DFT results

Calculations on intermetallic Co3Cu4 (R-3m, #166) with DFT-PBEsol yield a magnetic moment per atom of 0.66 μB/atom.

With DFT-PBEsol, we obtain for the zinc tin sulfide ZnSnS2 (Pm, #6) a hole eff. mass (directional harmonic avg.) of 0.477 m_e, a shear modulus (VRH average) of 10.33 GPa and an E_VRH of 28.78 GPa.

Calculations on Sc2YN3 (I4/mmm) with DFT-PBEsol yield a density ρ of 4.961 g/cm³, an average nearest-neighbour interatomic distance of 2.215 Å, an a of 3.274 Å, a c-axis lattice parameter of 13.79 Å and a mean distance d_avg of the 6 nearest atoms from the Y site of 2.335 Å.

Calculations on Ag3PS4 (I-42m, #121) with DFT-PBE (remark: doubtful) yield a hole eff. mass (directional harmonic avg.) of 0.774 m_e.

With PET-OMAD-S (machine-learned potential), we obtain for ZrTi3Si4 (Pmm2) a cell volume per atom of 15.1 Å³/atom.

Calculations on the gallium aluminum nitride Ga2AlN3 (P3m1, #156) with GW (G0W0@PBEsol) yield a computed lowest direct band-gap energy E_dir of 3.840 eV. As measured, Ga2AlN3 (alloy, P63mc) has a band gap of 4.09 eV (film, photoluminescence peak).

Calculations on AlB2N2P (P3m1, #156) with DFT-PBEsol yield an elastic stiffness constant C33 of 529.6 GPa, an elastic stiffness constant C44 of 130.1 GPa, a ν_H of 0.238, an empirically estimated Vickers hardness of 20.42 GPa, a speed of sound (longitudinal, polycrystalline) of 11.14 km/s and a v_t (polycrystal) of 6.530 km/s.

With DFT-PBE, we obtain for the calcium iron nickel carbide Ca4Fe2NiC5 (C2/m, #12) a maximum local spin moment of 1.720 μB.

With DFT-PBEsol, we obtain for Nd2MnO4 (Fmmm) (on the lattice of Nd2CoO4) (remark: doubtful: the result may have an error that comes from the set-up or the analysis) a maximum local spin moment of 3.019 μB.

With DFT-PBEsol, we obtain for the hafnium tin oxide HfSnO4 (Cmmm, #65) (-1.2% axial strain in the [001] direction) a first-shell Sn bond distance (max.) of 2.078 Å and an average lateral strain of 0.405 %.

Calculations on Al4PSbAs2 (I-4, #82) with DFT-PBEsol (remark: without LO-TO splitting) yield a top zone-centre optical mode of 390 cm^-1.

Calculations on gamma-Nb4N3 with PW91 yield a DOS within ~0.2 eV of E_F of 0.406 states/eV per atom.

Calculations on InCuSc2O4 (P-6m2) with DFT-PBE yield a formation energy of -2.40 eV/atom.

Calculations on FeCoNi2 (Pmm2) (+2.4% biaxial strain in the (100) plane) with DFT-PBEsol yield a magnetic moment per atom of 1.38 μB/atom.

Calculations on Bi3SbSe3Te3 (Cm, #8) (+3% biaxial strain parallel to (001)) with DFT-r2SCAN yield an a of 21.71 Å, a cell parameter along the b axis of 4.384 Å, a c-axis lattice parameter of 7.274 Å, a density ρ of 6.671 g/cm³, an average nearest-neighbour interatomic distance of 2.947 Å and a shortest Se–X distance (X in the first shell) of 2.848 Å.

Calculations on W3TeO12 (Pmm2) with DFT-PBE (remark: doubtful: it includes the strain energy of another functional's geometry) yield a formation energy of -1.75 eV/atom.